formula, space group, case, method, remark, enthalpy of formation [eV atom⁻¹], experiment
hexagonal gallium(III) sulfide, -, -, PBEsol+D3(BJ), doubtful: it includes the strain energy of another functional's geometry, -0.81, "Ga2S3 (Cc): formation enthalpy -516 kJ/mol (298 K, thermochemical tables)"
FeAlO₄, I4₁md, -, r2SCAN meta-GGA, not the ground state; doubtful: it includes the strain energy of another functional's geometry, -2.04, -
BaSrMgIn, F-43m, -, r²SCAN+D3(BJ), -, -0.31, -
BiGaO₃, Pmc2₁, -, DFT (PBEsol), -, -1.58, -
Li₂AgAsSe₃S, Cm, -, PET-MAD-S 1.6 (machine-learned potential), -, -0.62, -
TiHf₂S₆, P-31m, "two-dimensional crystal, layer number N = 1", r2SCAN meta-GGA, doubtful: it includes the strain energy of another functional's geometry, -1.70, -
WCoPt₂, I4/mmm, -, r2SCAN meta-GGA, -, -0.15, -
HfZrNi₂GaSb, Fdd2, -, HSE06 hybrid DFT, -, -0.81, -
Ba₂CaPbTi₄O₁₂, Fmm2, -, r²SCAN+rVV10, -, -3.25, -
TiRh5Ga4, P4/mmm, -, OFR2, doubtful: it includes the strain energy of another functional's geometry, -0.70, -
Hg₃Zn₂S₅, Cm, -, DFT (PBEsol), -, -0.42, -
Pd2Au2Ag3, C2/m, -, HSE06 hybrid DFT, doubtful: it includes the strain energy of another functional's geometry, -0.14, -